DFT results

Task: estimate the GGA-PBE result for rhombohedral ordered Sc0.4In0.2Al0.4N (space group R3m) (R3m order with 12% unlike pairs) (remark: doubtful: it includes the strain energy of another functional's geometry).
Answer: energy measured from that of the R-3m ordering with an unlike-pair fraction of 0% -8.995 meV per atom

Q: What does GGA-PBE give for trigonal CrMoN2 (space group P-3m1) (-1% biaxial strain in the (10-10) plane) (remark: doubtful)?
A: The c lattice constant is 5.345 Å, the density is 8.098 g/cm^3, the average nearest-neighbour interatomic distance is 2.062 Å, the d_min(N–first shell) is 2.030 Å, the maximum first-shell bond length around nitrogen is 2.160 Å and the out-of-plane strain ε_⊥ for the (10-10) orientation is 0.671 %.

Q: What does GFN1-xTB (tight binding) give for tetragonal ordered Sn0.75Ge0.25 (space group P-4m2) (-2.4% biaxial strain in the (001) plane) (remark: without LO-TO splitting)?
A: The highest optical phonon frequency at Γ is 229 cm-1.

Task: estimate the PBE+D3(BJ) result for monoclinic In4AlGaSe3S3 (space group Cm) (+1% biaxial strain in the (001) plane).
Answer: m_h* (harmonic average over directions) 0.385 mₑ, E_strain 0.963 meV per atom and mean biaxial stress (tension positive) 0.651 GPa

Task: estimate the TPSS result for cubic ordered AlSb0.25As0.75 (space group P-43m).
Answer: average electron effective mass 0.17 mₑ

Q: What does GGA-PBEsol give for monoclinic YSc2AlN4 (space group Pm) (on the lattice of YGa2AlN4)?
A: The m_h* (harmonic average over directions) is 1.543 mₑ.

Task: estimate the PBE+D3(BJ) result for orthorhombic ordered VW0.5Mo0.5S4 (space group Pmm2) (+3% biaxial strain in the (010) plane, other dimensions held).
Answer: average nearest-neighbour interatomic distance 2.378 Å, d_min(Mo–first shell) 2.405 Å and maximum first-shell bond length around molybdenum 2.409 Å

Task: estimate the GGA-PBE result for monoclinic CsGeI2Br (space group C2).
Answer: density 4.396 g/cm^3, average nearest-neighbour interatomic distance 3.126 Å, unit-cell edge length a 8.800 Å, cell length b 16.14 Å, c lattice constant 7.215 Å and conventional unit-cell parameter β 127.3 deg

Q: What does vdW-DF give for Hf2SnSe6 (space group P-3m1)?
A: The calculated min. direct gap is 1.044 eV.

Q: What does PET-MAD-S 1.6 (machine-learned potential) give for gamma-Ge3N4 (space group Fd-3m) (+0.75% biaxial strain in the (001) plane)?
A: The mean atomic volume is 10.0 Å3/atom.

Task: estimate the GGA-PBE result for rock-salt BaTe (space group Fm-3m).
Answer: unit-cell edge length a 7.064 Å, density 4.992 g/cm^3 and average nearest-neighbour interatomic distance 3.532 Å
Experimentally, BaTe (Fm-3m) has a = 7.005 Å (B1) and a density of 5.13 g/cm³ (298 K).

Task: estimate the HSE result for cubic CaSe (space group Fm-3m) (on the lattice of PbSe).
Answer: calculated min. direct gap 3.793 eV
In the lab, unstrained CaSe (Fm-3m) shows a smallest direct gap of 4.9 eV.